Simulation summary

Q: What does DFT-PBEsol give for Al2TaNbO8 (space group Immm)?
A: The calculated band gap is 1.57 eV.

Task: estimate the SevenNet-l3i5 (machine-learned potential) result for CoPt3Si4 (space group Pm).
Answer: formation energy -0.64 eV per atom

Q: What does DFT-r2SCAN give for Cd3Hg3Be5ZnS12 (space group P31m) (-3% biaxial strain parallel to (0001))?
A: The strain normal to the (0001) plane is 1.732 %.

Q: What does mBJ give for ScBi2FeO6 (space group R3) (+1% biaxial strain in the (0001) plane)?
A: The largest spin moment on one atom is 4.117 μB.

Q: What does DFT-PBE give for CdGeP2 (space group I-42d) (on the lattice of ZnGeP2)?
A: The calculated smallest direct gap is 1.448 eV.
Experiment gives CdGeP2 (chalcopyrite, I-42d) a band gap of 1.72 eV (300 K, direct, undoped).

Task: estimate the MACE-MPA-0 (machine-learned potential) result for FeIr6Co (space group P4/mmm) (remark: not the ground state).
Answer: formation energy 0.00 eV per atom

Task: estimate the DFT-r2SCAN result for GaSb3N4 (space group P-43m).
Answer: density of states within about 0.2 eV of the Fermi level 0.425 states/eV per atom

Q: What does SCC-DFTB (tight binding) give for hcp elemental silver (space group P6_3/mmc)?
A: The density of states within about 0.2 eV of the Fermi level is 0.351 states/eV per atom, the mean Fermi velocity is 11.26 10⁵ m/s and the energy relative to the fcc structure is -0.21 meV/atom.

Q: What does PBE+D3(BJ) give for InNbP2I2 (space group P2/m) (P = 1.5 GPa)?
A: The calculated band gap is 0.00 eV.

Q: What does MACE-MPA-0 (machine-learned potential) give for ordered W0.75Mo0.25Si2 (space group P2/m) (-2.4% biaxial strain parallel to (010))?
A: The volume is 13.0 Å³ per atom.

Task: estimate the revPBE result for CoTi (space group Pm-3m).
Answer: density of states within about 0.2 eV of the Fermi level 0.910 states/eV per atom, mean Fermi velocity 3.524 10⁵ m/s, spin polarisation near the Fermi level 37.73 % and largest spin moment on one atom 0.889 μB

Q: What does DFT-PBEsol give for ordered Zr0.5Ti0.5Si2 (space group C2/m) (+1.6% biaxial strain parallel to (100))?
A: The density of states within about 0.4 eV of the Fermi level is 0.286 states/eV per atom, the energy relative to the unstrained cell is 7.653 meV/atom and the mean in-plane stress, positive in tension is 4.995 GPa.

Task: estimate the MACE-MPA-0+D3(BJ) (machine-learned potential) result for tungsten trisulphide (space group P-42_1m) (P = 0.5 GPa).
Answer: volume 25.4 Å³ per atom

Q: What does r2SCAN+SOC give for ordered Ta0.5Nb0.5P (space group Cm)?
A: The volume is 15.8 Å³ per atom.

Q: What does DFT-PBEsol give for Lu3Sc2N5 (space group R-3m)?
A: The formation energy is -2.27 eV per atom.

Q: What does DFT-PBEsol give for Sr2HfZrO6 (space group Pmm2)?
A: The density is 6.427 g/cm³, the mean distance to the nearest neighbour is 2.166 Å, the lattice constant a is 4.105 Å, the lattice constant b is 8.216 Å, the lattice constant c is 4.144 Å and the mean distance from the Zr site to its 6 nearest neighbours is 2.068 Å.

Q: What does optB88-vdW give for ordered PtGe0.25Si0.75 (space group P2_1)?
A: The formation energy is -0.52 eV per atom.

Task: estimate the DFT-PBEsol result for altaite (lead(II) telluride).
Answer: density 8.310 g/cm³, mean distance to the nearest neighbour 3.222 Å, lattice constant a 6.444 Å and mean distance from the Te site to its 6 nearest neighbours 3.222 Å
Experiment gives it a density of 8.242 g/cm³ (cubic, 300 K) and a = 6.454 Å (300 K).

Q: What does PBEsol0 give for silicon dicarbide (space group P-3m1) (-0.5% biaxial strain parallel to (0001))?
A: The calculated smallest direct gap is 3.606 eV.

Task: estimate the vdW-DF result for ordered MgS0.5Se0.5 (space group R-3m) (remark: without LO-TO splitting).
Answer: highest zone-center phonon 344 cm⁻¹

Q: What does PBEsol+D3 give for In2AlAs3 (space group I-4m2)?
A: The calculated smallest direct gap is 0.398 eV.

Q: What does DFT-HSE06 give for Pb2SnTiO6 (space group P4/mmm) (at 12 GPa)?
A: The calculated band gap is 2.97 eV.

Task: estimate the DFT-PBEsol result for V2HfCN2 (space group P3m1).
Answer: volume 9.6 Å³ per atom

Task: estimate the DFT-PBEsol result for platinum silicide (space group Pm-3m) (constrained to the CoSi lattice).
Answer: bulk modulus 740 GPa

Q: What does DFT-PBE give for bcc iron (space group Im-3m)?
A: The elastic constant C12 is 146.5 GPa, the elastic constant C44 is 95.52 GPa, the largest spin moment on one atom is 2.291 μB, the Poisson's ratio (Hill average) is 0.313, the longitudinal speed of sound in a polycrystal is 6.032 km/s and the transverse speed of sound in a polycrystal is 3.150 km/s.
In the lab, it shows a C12 of 135 GPa (bcc), a C44 of 117.8 GPa (single crystal, 300 K), an ordered moment of 2.175 μB (α, for Fe, 300 K, spin moment), a Poisson's ratio of 0.29 (Armco iron), a longitudinal speed of sound of 5.95 km/s (polycrystal, 295 K) and a transverse speed of sound of 3.24 km/s (α, 298 K).

Task: estimate the AM05 result for Sn4TaGe3 (space group P3m1).
Answer: density of states within about 0.2 eV of the Fermi level 0.606 states/eV per atom

Task: estimate the PBE+rVV10L result for fluorite-type stannic oxide.
Answer: volume 11.3 Å³ per atom
Experimentally, SnO2 (P42/mnm) has a volume of 11.97 Å³/atom (diffraction).

Q: What does DFT-r2SCAN give for CsCl-type IrGa (space group Pm-3m)?
A: The formation energy is -0.45 eV per atom.
When IrGa (Pm-3m) is measured, the formation enthalpy is -86.6 kJ/mol (give or take 0.019, by direct synthesis calorimetry).

Q: What does DFT-PBE give for a free-standing 2D crystal of ordered GeS1.5Se0.5 (constrained to the Sn2S3Se lattice) (remark: doubtful)?
A: The electron affinity is 5.93 eV.

Task: estimate the vdW-DF2 result for O3-sodium cobalt oxide (space group R-3m) (+1.6% strain applied along the [1-100] axis).
Answer: calculated smallest direct gap 0.953 eV

Q: What does DFT (LDA) give for ReSTe (space group P6_3mc)?
A: The volume is 19.4 Å³ per atom.
As measured, ReSTe (F-43m) has a volume of 21.19 Å³/atom (diffraction).

Task: estimate the DFT-PBEsol result for LaIr3 (space group R-3m).
Answer: lattice constant a 5.347 Å, lattice constant c 26.39 Å, density 16.37 g/cm³ and mean distance to the nearest neighbour 2.737 Å
In experiments on LaIr3 (R-3m), a = 5.32, c = 26.34 Å (rhombohedral PuNi3 type, hexagonal setting, diffraction).